formula  symmetry  system  method  remark  result  measured
Co2GaSn2  P-3m1  no spin  r²SCAN  -  heat of formation 0.0 eV atom⁻¹  -
CaTh4Co4  Pmmn, #59  -  r²SCAN+rVV10  -  volumetric mass density 9.95 g/cm3; ΔE vs. competing phases 21 meV atom⁻¹; E_coh per atom 5.45 eV atom⁻¹; DOS(E_F) 0.67 per eV per atom  -
Cs2Zr11NbTe8  P4mm  (001) surface  r²SCAN  -  specific surface energy 0.2 J/m^2  -
⅔ Br + ⅓ CN on Si(111) at −1% strain  -  -  VASP (PBE)  -  grafting energy -0.403 eV per site; surface ionization potential 6.41 eV; electron affinity 5.93 eV  -
(001)-oriented La2Sb surface  I4/mmm, #139  -  PET-MAD  -  NH3 dissociation TS energy from a machine-learning potential on structures it optimized 0.37 eV; adsorption energy of intact NH3 from a machine-learned potential, with geometries optimized by the same potential -0.89 eV; machine-learned force field (MLFF) energy of side-by-side NH3 dissociation products at MLFF-optimized geometries -1.90 eV  -
Na5GdMo4O16  I41/a  -  r²SCAN  the magnetic order is undecided  magnetic moment per atom 0.3 μB/atom  -
(112)-oriented LaPtSi3 surface  I4mm, #107  -  r²SCAN  -  specific surface energy 1.2 J/m^2  -
Li5ReO6  C2/m, #12  -  r²SCAN+rVV10  -  volume per atom 8 A^3/atom  volume 8.70 Å³/atom (diffraction)
Heusler Au2ZrIn  Fm-3m  -  r²SCAN  -  magnetic moment per atom 0.0 μB/atom  -
wurtzite ZnS  P63mc  -  r²SCAN  -  volumetric mass density 4.13 g/cm3; ΔE vs. competing phases -597 meV atom⁻¹; E_coh per atom 3.19 eV atom⁻¹  density 4.09 g/cm³ (wurtzite 2H, X-ray density); ZnS (phase not stated): cohesive energy 3.18 eV per atom (printed per chemical bond, four bonds per atom pair)
KLiSiF6  P42/mmc, #131  -  r²SCAN  -  volumetric mass density 2.80 g/cm3; E_coh per atom 4.73 eV atom⁻¹  -
GaAs doped with germanium to a concentration of 1.5×10¹⁴ cm⁻³ at a strain of +0.6%  -  -  VASP (r²SCAN)  the next with an even envelope  ΔE to the next level 19.1 meV  -
Ba2CeAs2H2  R-3m, #166  -  r²SCAN+rVV10  -  magnetic moment per atom 0.0 μB/atom  -
CuGaO2, doped with 10^20.4 cm⁻³ Mg, grown at 1100 °C with anion share 0.4 and copper share 1  -  -  Ours   (r²SCAN)  a lower limit  log10 concentration at the solubility limit (at./cm³) 21.50  -
Li11Ta3O12F2  P1  -  r²SCAN+rVV10  -  heat of formation -2.8 eV atom⁻¹  -
Ca in 200 nm of Ga21In15N36, doped to 4e16 cm⁻³  -  -  HSE06 with charge correction, band edges from PBE+U shifted to HSE06  -  defect energy level relative to the valence band maximum 0.4775 eV  -